DFT results

Compound, Symmetry, System, Method, Remark, Result, experiment
monoclinic Cd6S4TeSe, "Cm, no. 8", -, PBEsol, doubtful, direction-averaged optical dielectric constant 6.998; direction-averaged n(0) 2.645, -
orthorhombic Pb3SnSTe3, "Pmm2, no. 25", -, r2SCAN, -, frequency of the lowest Γ-point optical mode (negative values denote imaginary frequencies) 26.97 cm^-1, -
MgCd2S3, P-3m1, -1% biaxial strain in the (0001) plane, r2SCAN, -, cell volume per atom 19.2 Å³/atom, -
SnGe3S2Se2, R3m, at 3 GPa, SG4, -, cell volume per atom 20.2 Å³/atom, -
rhombohedral SnPt3Ca2, "R-3m, no. 166", -, SevenNet-l3i5 (machine-learned potential), -, cell volume per atom 20.4 Å³/atom, -
Al8PAs3Sb4, R3m, -, PET-MAD-S 1.6 (machine-learned potential), -, single-crystal elastic constant C44 31.35 GPa; Voigt-Reuss-Hill Poisson ratio ν_VRH 0.258; empirically estimated Vickers hardness 5.169 GPa; isotropic aggregate V_P 5.215 km s⁻¹; isotropic aggregate V_S 2.979 km s⁻¹; Debye temperature from elastic constants 333.6 K, -
La3AsO6, R-3, -, r2SCAN+D3(BJ)-ATM, -, calculated E_g 2.91 eV, -
orthorhombic MgCu2SiSe2Te2, "Fmm2, no. 42", -, r2SCAN, -, average electron effective mass 0.16 m₀, -
trigonal Mo2N (dimolybdenum nitride), "P-31m, no. 162", lattice fixed to that of Nb2N, HSE06, -, calculated E_g 0.00 eV, "unstrained Mo2N (phase not stated): band gap = 0 eV (a metal, no gap)"
Nb2Ti2CN2, Imm2, -, SevenNet-0 (machine-learned potential), -, frequency of the lowest Γ-point optical mode (negative values denote imaginary frequencies) 113.9 cm^-1, -
B19 AuTi martensite, -, -, r2SCAN, -, cell volume per atom 16.9 Å³/atom, AuTi (Pm-3m): volume = 17.23 Å³/atom (diffraction)
CdCuO2, I-42d, -, r2SCAN, without LO-TO splitting, ω_max(Γ) 457 cm^-1, -